Calculated properties

BaCa2PbO in P4/mmm | WC | volume 26.0 Å³/atom
Au1 Zn3 in Pm-3m, at the lattice parameters of AuCu3 | PW91 | bulk modulus 195 GPa
Si4 Ta1 V1 in C2/m | PBEsol (remark: doubtful: the average over energy may be far from the value at the Fermi level itself, and can even change the other way) | density of states within about 0.2 eV of the Fermi level 0.336 states/eV per atom
Ga1 O3 Sc1 in C2/c | r²SCAN+rVV10 | hole mass (harmonic mean over directions) 2.539 m_e
CrO3 in Ama2 | LDA (remark: doubtful) | hole mass (harmonic mean over directions) 2.440 m_e
h-BN in P6_3/mmc, uniaxially strained by -0.8% along [11-20] | rev-vdW-DF2 | computed band gap 3.50 eV [expt.: unstrained BN (hexagonal, P63/mmc): band gap = 5.96 eV (quasi-direct)]
Cd1 Se6 Si1 W6 in P-6 | WC | formation energy -0.05 eV/atom
Ge1 O8 Si1 Sn2 in Cmmm, -3% strain along the [010] axis, no transverse cell relaxation | PBEsol | mean distance to the nearest neighbour 1.852 Å | shortest distance from Si to its first shell of neighbours 1.780 Å | longest distance from Si to its first shell of neighbours 1.828 Å
Bi1 Sb1 Te3 in R3m, uniaxially strained by +0.75% along [1-100] | PBE+D3(BJ) | mean transverse strain -0.247 %
O3 V1 Y1 in Pm-3m | PBE (remark: not the ground state) | density 5.582 g/cm³ | mean distance to the nearest neighbour 2.070 Å | lattice constant a 3.823 Å | mean distance from the V site to its 6 nearest neighbours 1.912 Å
Ag1 Co2 Ti1 in Pmm2 | EAM (force field) (remark: doubtful: it relaxed to a cell whose proportions differ from the given one's by over 8%) | volume 14.5 Å³/atom
Ag1 Al3 in P4/mmm, -2% equibiaxial strain in (001) | PBE | lattice constant a 2.831 Å | lattice constant c 8.109 Å | density 4.825 g/cm³ | mean distance to the nearest neighbour 2.831 Å | shortest distance from Al to its first shell of neighbours 2.831 Å | longest distance from Al to its first shell of neighbours 2.858 Å
Cl2 Cs1 Rb1 in P4/mmm | PBEsol | lattice constant a 5.644 Å | lattice constant c 3.991 Å | density 3.779 g/cm³ | mean distance to the nearest neighbour 3.456 Å
CdZn2O3 in Cm, +3.6% biaxial strain in the (001) plane | PBEsol | energy relative to the unstrained cell 18.43 meV/atom | mean in-plane stress, positive in tension 6.286 GPa
Ba2 O6 Ru1 V1 in Fmmm | PBE+U | lattice constant a 7.911 Å | lattice constant b 8.031 Å | lattice constant c 8.155 Å
O6 Pb1 Sr1 Ti2 in Fm-3m | MACE-MPA-0+D3(BJ) (machine-learned potential) | bulk modulus 182 GPa
Au1 Co1 In2 in Cmmm, +1% equibiaxial strain in (100) | PBE (remark: doubtful: the average over energy may be far from the value at the Fermi level itself, and can even change the other way) | density of states within about 0.4 eV of the Fermi level 0.664 states/eV per atom | spin polarisation near the Fermi level -42.48 %
Hf2 N3 V1 in P2/m, +1.2% equibiaxial strain in (001) | PBEsol | magnetic moment 0.24 μB/atom
Ge1 Si2 in Cm, uniaxially strained by +1% along [010] | PBEsol | energy relative to the unstrained cell 0.964 meV/atom | uniaxial stress, positive in tension 1.467 GPa
Ge1 Ni1 Pt1 Si1 in Pm | r2SCAN (remark: doubtful: it includes the strain energy of another functional's geometry) | formation energy -0.48 eV/atom
CdCr2Se4 spinel | PET-OMat-S (machine-learned potential) | volume 22.9 Å³/atom [expt.: volume = 22.12 Å³/atom (diffraction)]
Al1 Cu2 O4 Sc1 in C2/m | PBEsol | computed band gap 2.01 eV
Bi1 Na3 Ni2 O6 in C2/m | PBE+U | volume 11.8 Å³/atom
Al1 B1 N2 in C2/m, at p = 4.5 GPa | r²SCAN+rVV10 | computed smallest direct gap 3.322 eV